DFT results

Sc7In (space group Fm-3m, #225)
functional: r2SCAN
bulk modulus: 58 GPa

Sr6S5Se (space group C2/m, #12), +2.25% biaxial strain in the (001) plane, other dimensions held
functional: MACE-MPA-0 (machine-learned potential)
E(ε) − E(0): 9.388 meV atom⁻¹
⟨σ∥⟩ (tension positive): 2.249 GPa

NbIrRhPt (space group Pmmm, #47)
functional: HSE03
calculated bandgap energy: 0.00 eV

KErS2 (space group R-3m, #166)
functional: PBEsol+SOC
remark: not the ground state
net magnetization: 0.71 μB per atom

Mn (space group R-3m)
functional: PBEsol
density of states within about 0.2 eV of the Fermi energy: 1.385 states/eV per atom
average electron speed at the Fermi level: 2.947 10⁵ m/s

PtSnSb (space group Pmn21)
functional: r2SCAN
mean atomic volume: 23.5 A^3/atom

Sr3GaO (space group Pm-3m, #221)
functional: LDA
density of states within about 0.2 eV of the Fermi energy: 1.019 states/eV per atom
Voigt–Reuss–Hill shear modulus: 23.75 GPa
Young's modulus (Voigt–Reuss–Hill average): 61.23 GPa
C11: 69.10 GPa
C12: 38.07 GPa
C44: 31.60 GPa

Rb2AuCuS2 (space group C2/m, #12)
functional: HSE06
mean atomic volume: 33.0 A^3/atom

Au2ZnGeS4 (space group I-4, #82)
functional: OFR2
mean atomic volume: 20.8 A^3/atom

1T-platinum diselenide (space group P-3m1, #164), +0.5% uniaxial strain along [11-20]
functional: LDA
remark: doubtful: it relaxed to a cell whose proportions differ from the given one's by over 8%
mean atomic volume: 19.3 A^3/atom
expt.: unstrained PtSe2 (P-3m1): volume = 20.18 Å³/atom (diffraction)

WNi4Al3 (space group I4/mmm)
functional: r2SCAN+rVV10
density of states within about 0.2 eV of the Fermi energy: 0.499 states/eV per atom

CsAgSe (space group P4/nmm, #129)
functional: SG4
E_form: -0.62 eV/atom

Be4IrAl (space group F-43m, #216)
functional: LDA
E_form: -0.59 eV/atom

BaY2Si6 (space group R-3m, #166)
functional: sX-LDA
calculated bandgap energy: 0.00 eV

TaCuAl (space group Imma, #74)
functional: r2SCAN
mean atomic volume: 14.3 A^3/atom

Ti2AgAl8 (space group P4/mmm, #123)
functional: r2SCAN
electron-phonon resistivity at 300 K: 25.9 micro-ohm cm

HfZrCS (space group P-6m2, #187)
functional: HSE06
density of states within about 0.2 eV of the Fermi energy: 0.158 states/eV per atom

FeRuIr6 (space group Cmmm, #65)
functional: PBEsol
remark: not the ground state
D_calc: 19.96 g cm⁻³
mean nearest-neighbour (NN) spacing: 2.672 Å
a-axis length: 5.368 Å
b lattice parameter: 7.576 Å
c-axis length: 5.361 Å
mean nearest-neighbour (NN) distance of ruthenium for a coordination number of 12: 2.683 Å

WAlO4 (space group Cmmm, #65), -1% biaxial strain in the (001) plane
functional: PBEsol
calculated bandgap energy: 0.00 eV

WRu3Si4 (space group R3)
functional: SevenNet-l3i5 (machine-learned potential)
bulk modulus: 172 GPa

Au (gold), +1.5% uniaxial strain along [111], other dimensions held
functional: WC
in-plane ρ0 × λ (⊥ c): 8.490 10⁻¹⁶ Ω m²
bulk resistivity × MFP, c direction: 8.582 10⁻¹⁶ Ω m²
E(ε) − E(0): 1.833 meV atom⁻¹
tension-positive uniaxial stress: 2.614 GPa

PdNi2Tl (space group P4/mmm, #123)
functional: MACE-MPA-0 (machine-learned potential)
bulk modulus: 123 GPa

AgCuIn2S2Te2 (space group C2)
functional: HISS
calculated minimum vertical band gap: 1.413 eV

BeCu2SnTe4 (space group I-4, #82)
functional: HSE06
mean atomic volume: 27.1 A^3/atom